First-principles data

formula; symmetry; case; method; remark; result; experimental value
AgLiSb2F12; R-3m, no. 166; at 2.5 GPa; HSE06@PBE; -; calculated lowest direct band-gap energy E_dir 3.719 eV; -
cubic SrTiO3; Pm-3m; +2% uniaxial strain along [110], other dimensions held; GW (G₀W₀@PBE); -; calculated band-gap energy 3.23 eV; unstrained SrTiO3 (perovskite, Pm-3m): band gap = 3.25 eV (ellipsometry)
CdZnSeS; Pmm2, no. 25; -; PBE; -; longest Zn bond length in the first coordination shell 2.487 angstrom; -
MgNiGe; Pnma, no. 62; -; PBE; -; atomic volume 15.3 Å3/atom; volume = 15.25 Å³/atom (293 K, diffraction)
NbMo; Cmmm, no. 65; +3.6% shear strain between [010] and [001]; PBE; -; "mean density of states in a window of roughly ±0.2 eV centred on E_F 0.640 states/eV per atom; mean carrier speed at the Fermi energy 7.364 10⁵ m/s; elastic strain energy 7.927 meV/atom; shear stress component 4.123 GPa"; -
L12 Fe3Ga; Pm-3m, no. 221; -; PBEsol; -; formation energy per atom -0.13 eV/atom; -
LiRuCd2; Fm-3m, no. 225; -; LDA; -; atomic volume 15.6 Å3/atom; -
GeZr2O6; C222; -; vdW-DF-C09; -; calculated lowest direct band-gap energy E_dir 4.590 eV; -
MnFe2Ni3; Pmmm, no. 47; -2.4% biaxial strain in the (100) plane; PBEsol; -; "longest Ni bond length in the first coordination shell 2.490 angstrom; strain perpendicular to the (100) plane 1.385 %"; -
InGa2Al2As5; I-4m2, no. 119; +2% biaxial strain in the (001) plane; revPBE; -; calculated lowest direct band-gap energy E_dir 0.190 eV; -
TiMoCo6; P4/mmm, no. 123; -; SevenNet-0 (machine-learned potential); -; formation energy per atom -0.17 eV/atom; -
ReCoGe2; P2_1, no. 4; -; PBEsol; -; calculated band-gap energy 0.00 eV; -
AlYO3; P3m1, no. 156; +1% biaxial strain in the (0001) plane; GW (G₀W₀@PBE); -; calculated band-gap energy 4.39 eV; -
Ge3Si5; Cm, no. 8; -; PBEsol; -; frequency of the lowest Γ-point optical mode (negative values denote imaginary frequencies) 75.55 cm⁻¹; -
Sn3C2Ge; P3m1, no. 156; at 6 GPa; PBEsol; -; "a-axis lattice constant 3.462 angstrom; c 21.03 angstrom; density 6.887 g cm⁻³; ⟨d_NN⟩ 2.291 angstrom; average distance from the Sn site to the atoms in its nearest-neighbour shell 2.278 angstrom"; -
TaW3S6Te2; P3m1, no. 156; +0.75% uniaxial strain along [1-100]; PBE+D3(BJ); -; "a-axis lattice constant 3.247 angstrom; c 25.26 angstrom; density 8.543 g cm⁻³; ⟨d_NN⟩ 2.482 angstrom; min. S–1NN distance 2.405 angstrom; longest S bond length in the first coordination shell 2.435 angstrom"; -
Mg6S3Se2Te; Cm; -; r2SCAN; doubtful; m_h* (harmonic average over directions) 0.722 m_0; -
zinc-blende MoN; -; -; PBE; -; "mean density of states in a window of roughly ±0.2 eV centred on E_F 1.035 states/eV per atom; mean carrier speed at the Fermi energy 3.858 10⁵ m/s"; -
Sc2AlN3; I4/mmm, no. 139; -; optB86b-vdW; -; atomic volume 10.5 Å3/atom; -
Ti2Si3C5; P3m1, no. 156; -0.5% uniaxial strain along [0001]; PBEsol; -; "a-axis lattice constant 3.172 angstrom; c 12.95 angstrom; density 3.532 g cm⁻³; ⟨d_NN⟩ 1.916 angstrom; min. Si–1NN distance 1.857 angstrom; longest Si bond length in the first coordination shell 1.928 angstrom"; -
Cu2InGaO4; P-3m1; -; r2SCAN; -; atomic volume 12.3 Å3/atom; -
Li2TaNbO6; R3; -; PET-MAD-S 1.6 (machine-learned potential); -; atomic volume 10.5 Å3/atom; -
InGa5N6; Cm, no. 8; +3% uniaxial strain along [100]; GFN1-xTB (tight binding); -; "elastic strain energy 4.569 meV/atom; uniaxial stress (tension positive) 3.616 GPa"; -
In2GaSb3; P3m1, no. 156; -; PBE; -; formation energy per atom -0.12 eV/atom; -